CoNbB2 (Pnma) was studied in DFT (r2SCAN), where its a-axis lattice constant equals 5.912 angstrom, its b-axis lattice constant equals 3.155 angstrom and its lattice parameter c equals 8.134 angstrom. In experiments on it, a = 6.057, b = 3.127, c = 8.215 Å (diffraction, on the paper's own axes).
Within HSEsol, a (101) slab of Pb2AlZr5 (I4/mcm) (4.9 Å thick layer) is found to have a work function of 3.75 eV.
Within HSEsol, MnSr3N3 (P63/m) is found to have a maximum atom-resolved spin moment of 1.673 μB.
A (001) slab of CrW2 (Cmcm) (8.7 Å thick layer) was studied in DFT (r2SCAN), where its work function equals 4.86 eV.
A (11-20) slab of IrBa (R-3m) (8.7 Å thick layer) was studied in hybrid DFT (HSE06) (remark: doubtful: it includes the strain energy of another functional's geometry), where its specific surface energy equals 0.66 J m⁻².
Within HSE12, a (110) surface slab of ZnCd2Se3 (~8 Å thick ({21-30} of the parent hexagonal lattice)) is found to have a CBM depth below vacuum of 3.65 eV.
Within DFT (PBEsol), the (001) surface of Ba2NbO4 (I4/mmm) (19.8 Å film) is found to have a specific surface energy of 0.50 J m⁻².
Within r²SCAN+rVV10, neutral V(Si) (5-fold site) in NiPt4Sr2Si3 (P-4m2) (30-atom supercell) is found to have a N(E) within ~0.4 eV of EF of 0.610 states/eV per atom.
Within hybrid DFT (HSE06), a (110) slab of GaRbCs2F6 (Fm-3m) (12.9 Å thick layer) is found to have a theoretical smallest direct gap of 6.989 eV.
A (001) slab of InTeS (Cmcm) (14.2 Å thick layer) was studied in mBEEF, where its theoretical bandgap energy equals 0.00 eV.
Rb2PuO2Br4 (C2/m) was studied in hybrid DFT (HSE06), where its net magnetic moment μ equals 0.22 μB/atom.
Fe2P-type Pt2Ge was studied in DFT-LDA, where its formation energy from the elements equals -0.32 eV per atom.
A (0001) slab of CdO (P63/mmc) (11.8 Å thick layer) was studied in DFT-LDA (remark: doubtful: the gap is so narrow that the bands may be crossed or inverted), where its theoretical smallest direct gap equals 0.216 eV. Experimentally, bulk CdO (Fm-3m) has a smallest direct gap of 2.3 eV (approximate).
CuRh5Ti4 (P4/mmm) was studied in DFT (PBEsol), where its N(E) within ~0.4 eV of EF equals 0.861 states/eV per atom.
Within hybrid DFT (HSE06), a (11-20) slab of Ga4HgAs4S (R3m) (4.0 Å thick layer) (remark: doubtful: the cells may differ in a second way, such as a distortion that only some of them made, so their differences needn't come from the stated change) is found to have a CBM depth below vacuum of 3.54 eV.
La(Hf) in Co7Hf4Ge6 (Im-3m) (on 1 of 8 sublattice sites) was studied in optB88-vdW (remark: doubtful: it includes the strain energy of another functional's geometry), where its ΔE_sub equals 1.23 eV.